Calculated properties

* Au6Ga in R-3: GGA-PBEsol D(E) averaged from about 0.2 eV below to about 0.2 eV above EF 0.295 states/eV per atom
* PtS (platinum monosulfide) in F-43m: HSE06 D(E) averaged from about 0.2 eV below to about 0.2 eV above EF 0.697 states/eV per atom, Fermi-surface average of vF 7.840 10⁵ m/s
* 1T-vanadium(IV) telluride in P-3m1, +1.5% equibiaxial strain in (0001): LDA (remark: doubtful) volume per atom 23.0 Å³ per atom; vs observed: unstrained VTe2 (C2/m): volume 24.47 Å³/atom (diffraction)
* Nb10Sn7 in P-31m, cell parameters taken from Nb10Pb7: HSE06 D(E) averaged from about 0.4 eV below to about 0.4 eV above EF 0.459 states/eV per atom
* Mg2MnN3 in P-1, uniaxially strained by -3% along [001], zero transverse strain: r²SCAN calculated bandgap energy 0.71 eV
* CSbV2 in P63/mmc, +4.5% equibiaxial strain in (0001): HISS+SOC D(E) averaged from about 0.2 eV below to about 0.2 eV above EF 0.423 states/eV per atom
* HgMn6S7 in I-4m2: LAK total magnetic moment per atom 2.14 μB per atom
* Ge4Si7C in P3m1, +0.75% biaxial strain in the (0001) plane: r²SCAN lattice parameter along the a axis 3.818 angstrom, c-axis length 18.60 angstrom, ρ_calc 3.529 g/cm3, mean NN distance 2.289 angstrom, d_min(C–first shell) 2.015 angstrom, maximum first-shell bond length around carbon 2.271 angstrom
* NbRuFeIn in F-43m: vdW-DF3-opt2 D(E) averaged from about 0.2 eV below to about 0.2 eV above EF 0.265 states/eV per atom, Fermi-surface average of vF 1.973 10⁵ m/s, modulus of rigidity (Hill average) 91.62 GPa, Hill Young's modulus EH 240.5 GPa, second-order elastic constant C11 327.4 GPa, second-order elastic constant C12 157.0 GPa
* As2Ba3OZn in P4/mmm: HSE06 volume per atom 33.4 Å³ per atom
* MgSiCo2 in Fm-3m: PBEsol+DMFT largest local d moment surviving at long times in the paramagnet 0.161 μ_B, highest instantaneous on-site magnetic moment of the d electrons 1.305 μ_B, quasiparticle mass enhancement 1.398
* zircon lutetium vanadate, +3% biaxial strain in (001), no Poisson relaxation: HSE06 calculated bandgap energy 4.56 eV; vs observed: unstrained LuVO4 (I41/amd): band gap 3.76 eV (optical absorption)
* Bi2K2Na2Zn in R-3m: PBE0 calculated bandgap energy 1.45 eV
* RbMnCl3 (rubidium trichloromanganate) in Pm-3m: DSH calculated bandgap energy 7.06 eV
* Ga3NPSb in P3m1: LDA (remark: without LO-TO splitting) highest phonon wavenumber at q = 0 (without LO–TO splitting) 576 cm-1
* W6Mn11C5 in C2/m: GGA-PBE lattice parameter along the a axis 10.96 angstrom, unit cell dimension b 7.691 angstrom, c-axis length 6.575 angstrom, conventional-cell β 120.6 degrees